| Compound | Symmetry | Case | experimental value | Theory | Remark | Result |
|---|---|---|---|---|---|---|
| BaPbTi2O6 | P4/mmm | -2.25% biaxial strain in the (001) plane | - | PBEsol | - | strain normal to the (001) plane 1.812 % |
| cubic perovskite BaZrO3 | - | under 12 GPa pressure | BaZrO3 (Pm-3m) at ambient pressure: volume = 14.73 Å³/atom (diffraction) | rigid-ion Morse (force field) | - | volume 14.0 Å³ per atom |
| Hf3ZrS4Se4 | P3m1, trigonal | - | - | LDA | - | calculated smallest direct gap 0.550 eV |
| BaPbSn2O6 | P4/mmm, tetragonal | - | - | PBEsol | - | bulk modulus 156 GPa |
| HfVB2 | Pmn21 | - | - | PET-OMAD-S (machine-learned potential) | - | energy of formation -0.75 eV per atom |
| rutile SnO2 | P42/mnm, tetragonal | (001) biaxial strain, ε = -2% | - | SevenNet-l3i5 (machine-learned potential) | - | energy relative to the unstrained cell 8.575 meV/atom; mean in-plane stress, positive in tension -5.577 GPa |
| TiCrN2 | P-6m2, hexagonal | - | - | PBE | doubtful: it includes the strain energy of another functional's geometry | energy of formation -0.96 eV per atom |
| ScTi6Nb | P-6m2, hexagonal | - | - | LDA | - | volume 16.9 Å³ per atom |